DFT results

Formula	Symmetry	Case	experiment	Theory	Remark	Result
RhNaAs	P2_13	using the SrRhAs cell parameters	-	r²SCAN	-	density of states within about 0.4 eV of the Fermi level 0.568 states/eV per atom
C2Cl4N3P	Cmcm	ε_biax = +0.75% in the (010) plane	-	HSE06+D3	-	longest distance from C to its first shell of neighbours 1.332 Å; strain normal to the (010) plane -0.499 %
NaCl-type neptunium antimonide	-	-	-	HSE	doubtful	elastic constant C11 185.8 GPa; elastic constant C12 98.81 GPa; elastic constant C44 -6.60 GPa
NiPt3Se8	R-3m	-	-	rev-vdW-DF2	-	volume 21.8 Å³ per atom
GaMg2	P-62c	-	volume = 20.15 Å³/atom (diffraction)	GGA-PBEsol	-	volume 19.7 Å³ per atom
CoNi4La2Si3	P-4m2	-	-	SevenNet-l3i5 (machine-learned potential)	-	shear modulus (Hill average) 36.59 GPa; Young's modulus (Hill average) 99.24 GPa; elastic constant C11 165.1 GPa; elastic constant C12 73.07 GPa; elastic constant C13 101.7 GPa; elastic constant C33 153.6 GPa
CuMgBa6	I4/mmm	-	-	GGA-PBEsol	without LO-TO splitting	highest zone-center phonon frequency 177 cm⁻¹
Ir7Fe	Fm-3m	-	-	DFT-LDA	-	net magnetic moment 0.00 μB per atom
HfV2WO10	P4	-	-	GGA-PBEsol	-	calculated band gap 1.02 eV
Fe2Cu6GeS8	P-4m2	-	-	MACE-MPA-0 (machine-learned potential)	not the ground state	volume 17.5 Å³ per atom
B8 magnesium telluride	-	-	MgTe (F-43m): band gap = 3.5 eV (quoted in the Experimental column of Table 1)	vdW-DF3-opt1	-	calculated smallest direct gap 2.001 eV
MoVP2	P3m1	-	-	HSE	-	density of states within about 0.4 eV of the Fermi level 0.393 states/eV per atom
Y2CoPt3Si4	P-4m2	-	-	GGA-PBEsol	without LO-TO splitting	highest zone-center phonon frequency 411 cm⁻¹
Ga6AuLa	P4/mmm	ε_biax = +3% in the (001) plane	-	PET-OMAD-S (machine-learned potential)	-	energy relative to the unstrained cell 10.12 meV/atom; mean in-plane stress, positive in tension 2.739 GPa
HfV3Mo2Ge4	Amm2	-	-	GGA-PBEsol	-	volume 15.0 Å³ per atom
Pb7La3	Cmmm	-	-	GGA-PBEsol	-	bulk modulus 54 GPa